According to DFT (PBEsol), Nb2O10Sr3Ti (Cmcm, no. 63) has a volume per atom of 13.0 Å^3/atom.
According to r2SCAN+rVV10, Ba2NiTiO6 (P-3m1) has a volume per atom of 13.7 Å^3/atom.
At the r2SCAN+rVV10 level, In2S2Te3 (Cmc2_1, no. 36) shows a volume per atom of 31.1 Å^3/atom.
At the r2SCAN+rVV10 level, AuAlSi (F-43m) shows a volume per atom of 17.6 Å^3/atom.
At the HSE06 hybrid DFT level, Na2LiBN2 (I4/mmm) shows a volume per atom of 13.4 Å^3/atom.
At the HSE06+D3 level, HLiO (P4/nmm, no. 129) shows a volume per atom of 8.2 Å^3/atom. When it is measured, the volume is 9.08 Å³/atom (diffraction).
At the r2SCAN meta-GGA level, LiSn2 (I4_1/amd, no. 141) shows a volume per atom of 23.5 Å^3/atom.
At the DFT (PBE) level, Th2SbN2 (I4/mmm) shows a volume per atom of 22.8 Å^3/atom. Experimentally, it has a volume of 22.25 Å³/atom (diffraction).
At the r2SCAN+rVV10 level, BeClI (Cmmm, no. 65) shows a volume per atom of 27.6 Å^3/atom.
At the r2SCAN meta-GGA level, Nb2O11SrV2 (Cm, no. 8) shows a volume per atom of 14.8 Å^3/atom.
According to r2SCAN meta-GGA, BiOF (P213) has a volume per atom of 16.7 Å^3/atom. When BiOF (P4/nmm) is measured, the volume is 14.57 Å³/atom (diffraction).
According to DFT (PBE), Pa2Zn (I4/mcm, no. 140) has a volume per atom of 22.8 Å^3/atom.
At the r2SCAN meta-GGA level, CaIn5Mg4 (P4/m, no. 83) shows a volume per atom of 23.7 Å^3/atom.
At the r2SCAN meta-GGA level, Be2C2ScZr (P-6m2, no. 187) shows a volume per atom of 10.3 Å^3/atom.
According to r2SCAN meta-GGA, Ba2TlBi (Fm-3m) has a volume per atom of 39.4 Å^3/atom.
At the r2SCAN+rVV10 level, O5SeTi (P2_1/c, no. 14) shows a volume per atom of 12.7 Å^3/atom.
According to r2SCAN+rVV10, NSbTh (P4/nmm, no. 129) has a volume per atom of 23.4 Å^3/atom.
At the r2SCAN+rVV10 level, Mo3Si3V2 (Fmm2, no. 42) shows a volume per atom of 13.7 Å^3/atom.
According to r2SCAN meta-GGA, GaPt2Ti (I4/mmm, no. 139) has a volume per atom of 15.0 Å^3/atom.
According to r2SCAN+rVV10, Bi2O2ICl (P4mm) has a volume per atom of 21.6 Å^3/atom.
At the r2SCAN+rVV10 level, F6HfK2 (P-3, no. 147) shows a volume per atom of 15.2 Å^3/atom.
According to r2SCAN+rVV10, Li6Mg5In4Cl20 (C2/m) has a volume per atom of 21.7 Å^3/atom.
At the r2SCAN meta-GGA level, Ca2SbTl5 (P4/mmm, no. 123) shows a volume per atom of 28.4 Å^3/atom.
At the r2SCAN+rVV10 level, RhAsSe (P213) shows a volume per atom of 17.5 Å^3/atom.
At the r2SCAN+rVV10 level, Cs2HfS3 (Cmcm, no. 63) shows a volume per atom of 32.8 Å^3/atom.
According to r2SCAN meta-GGA, BiGaO4 (Cmmm) has a volume per atom of 11.8 Å^3/atom.
According to r2SCAN+D4, NO2 (P6_3mc, no. 186) has a volume per atom of 12.9 Å^3/atom. As measured, NO2 (P21/c) has a volume of 13.54 Å³/atom (228 K, diffraction).
According to r2SCAN+rVV10, Nb3O2Cl5 (Pnnm) has a volume per atom of 19.6 Å^3/atom. In the lab, it shows a volume of 19.56 Å³/atom (diffraction).
At the r2SCAN+rVV10 level, LiC8 (P-3m1) shows a volume per atom of 8.0 Å^3/atom.
At the r2SCAN meta-GGA level, Si2CN2H2 (Cmc2_1, no. 36) shows a volume per atom of 9.2 Å^3/atom.
According to HSE06 hybrid DFT, CrVO4-type GaPO4 (Cmcm) has a volume per atom of 10.4 Å^3/atom. In the lab, GaPO4 (P3121) shows a volume of 12.74 Å³/atom (293 K, diffraction).
At the r2SCAN meta-GGA level, SeTl2 (R-3m, no. 166) shows a volume per atom of 34.0 Å^3/atom.